First-principles data

| Crystal | Space group | System | Theory | Result | observed |
|---|---|---|---|---|---|
| MgZn4O5 | I4/m | - | r2SCAN | calculated energy band gap 2.03 eV | Mg0.2Zn0.8O (wurtzite, P63mc): band gap = 3.58 eV (film, 300 K, UV-Vis transmittance and reflectance) |
| Ba4STe3 | Pm-3m, cubic | - | evGW@r²SCAN | calculated energy band gap 3.22 eV | - |
| S3SeZn4 | P-4m2, tetragonal | at 8 GPa | r²SCAN+D4+SOC | V/N 18.4 Å³/atom | - |
| HfSc3Co2 | Fmm2 | - | HSE06 | V/N 18.4 Å³/atom | - |
| γ-Ge3N4 | - | -1.5% uniaxial strain along [111] | r2SCAN | lowest ω_opt(Γ) (< 0 if imaginary) 155.6 cm^-1; mean high-frequency relative permittivity 6.240; n_avg (long-wavelength limit, mean over directions) 2.498; birefringence (ne − no) -0.031 | unstrained Ge3N4 (Fd-3m): refractive index = 2.4 (Brillouin scattering combined with laser ultrasonics) |
| Au2KNaTe2 | Amm2, orthorhombic | on the lattice of KNaAu2Se2 | HSE06 | calculated energy band gap 2.03 eV | - |
| CsRbAuBr | F-43m | - | r²SCAN0 | calculated energy band gap 4.63 eV | - |
| TiCrNiAl | F-43m | -1.2% uniaxial strain along [001] | PBEsol+DMFT | highest long-lived on-site d-electron moment in the paramagnetic (PM) phase 2.304 Bohr magnetons; maximum equal-time d-shell moment 2.846 Bohr magnetons | - |